Simulation summary

When unstrained Cd2CaP2 (P-3m1) is measured, the band gap is 1.58 eV (powder, photoluminescence).
Q: What does PBE+D4 give for Cd<sub>2</sub>CaP<sub>2</sub> [P-3m1, trigonal] (-1.2% biaxial strain in the (0001) plane)?
A: The theoretical lowest direct band-gap energy E<sub>dir</sub> is 0.874 eV.

Q: What does WC give for rocksalt CaSe?
A: The directionally averaged hole effective mass (harmonic mean) is 0.379 m_0.